DFT results

DFT (PBEsol) predicts that ordered InP0.5As0.5 (P3m1, #156) (remark: without LO-TO splitting) has a maximum zone-center phonon frequency (no LO-TO splitting) of 301 1/cm. DFT (PBE) gives Ga2MnGe (P42/mnm, #136) a magnetic moment of 0.00 μB per atom. r2SCAN meta-GGA predicts that V2Cd2CaO7 (Cmc21, #36) has a magnetic moment of 0.00 μB per atom. MACE-MPA-0 (machine-learned potential) predicts that SrCaSn2O6 (I-42m) has a lowest zone-center optical phonon frequency (negative if imaginary) of -136.7 1/cm. MACE-MPA-0 (machine-learned potential) predicts that Sn3Cu2AuNi6 (P-3m1, #164) (biaxially strained by +1% in the (0001) plane) has a volume per atom of 14.0 Å³ per atom. r2SCAN meta-GGA predicts that AlScLu2O6 (I4/m, #87) (external pressure of 9 GPa) has a volume per atom of 10.5 Å³ per atom. DFT-LDA predicts that MoHfO5 (Pmn21, #31) has a m_e* of 1.08 m₀. GW (G₀W₀@PBE) predicts that tetragonal perovskite NbKO3 (biaxially strained by +2.25% in the (001) plane) has a computed E_gap of 2.45 eV. DFT (PBE) gives TiCrCN (Cm, #8) (external pressure of 4.5 GPa) a near-Fermi-level density of states (DOS, window half-width ≈ 0.4 eV) of 0.360 states/eV per atom and a maximum atom-resolved spin moment of 1.516 Bohr magnetons. GFN1-xTB (tight binding) predicts that a sheet of WMoS2Se2 (+2.25% biaxial strain in its plane) has a lowest zone-center optical phonon frequency (negative if imaginary) of 93.96 1/cm. DFT (PBE) gives RuCoNiSi6 (Imm2) a near-Fermi-level density of states (DOS, window half-width ≈ 0.2 eV) of 0.347 states/eV per atom. vdW-DF-cx gives tausonite (TiSrO3) a volume per atom of 11.9 Å³ per atom. Measurements on it find a volume of 11.85 Å³/atom (diffraction). DFT (PBE) gives Ag3Y (Fm-3m, #225) a computed E_gap of 0.00 eV. r2SCAN meta-GGA predicts that ZnBe5Hg3Cd3S12 (P31m, #157) ((0001) plane strained biaxially by -4.5%, remaining dimensions unchanged) has a m_e* of 0.21 m₀. DFT-LDA predicts that alpha-GaPO4 (P3121, #152) (external pressure of 8 GPa) has a volume per atom of 10.6 Å³ per atom. Measurements on GaPO4 (P3121) at ambient pressure find a volume of 12.60 Å³/atom (173 K, diffraction). DFT (PBEsol) predicts that sulvanite-type TaCu3S4 has a lowest zone-center optical phonon frequency (negative if imaginary) of 90.32 1/cm. r2SCAN meta-GGA predicts that beta-Ge3N4 (P63/m, #176) (remark: without LO-TO splitting) has a maximum zone-center phonon frequency (no LO-TO splitting) of 916 1/cm. In experiments on Ge3N4 (Fd-3m), the highest zone-centre phonon is 856 cm⁻¹ (powder, Raman spectroscopy). DFT (PBEsol) gives CrKSe2 (R3m, #160) a magnetic moment of 0.75 μB per atom. Experimentally, CrKSe2 (R-3m) has a saturation moment per atom of 0.6825 μB (in a saturating field, 2 K, vibrating-sample magnetometry). rev-vdW-DF2 gives Nb2BiTaLi4O12 (R3, #146) (under uniaxial strain of +1.5% in the [0001] direction) (remark: doubtful: it includes the strain energy of another functional's geometry) an elastic strain energy of -0.108 meV atom⁻¹. HSE06 hybrid DFT gives beta-quartz SiO2 (under uniaxial strain of +0.75% in the [1-100] direction) a computed E_gap of 7.50 eV. In the lab, unstrained SiO2 (quartz, P3121) shows a band gap of 9.0 eV (approximate). DFT (PBE) predicts that BiRuAl2O6 (R3) (on the lattice of BiRuFe2O6) has a magnetic moment of 0.10 μB per atom. DFT-LDA gives GeC (Fm-3m, #225) (with the lattice vectors of SiC) a near-Fermi-level density of states (DOS, window half-width ≈ 0.2 eV) of 0.256 states/eV per atom and an average Fermi velocity of 6.573 10⁵ m/s. DFT (PBE) predicts that PbCa2F6 (P-3m1) has a volume per atom of 15.4 Å³ per atom. r2SCAN meta-GGA gives SiS2 (P63/mmc, #194) (remark: doubtful: it includes the strain energy of another functional's geometry) an energy relative to the Ibam phase of 626.6 meV atom⁻¹.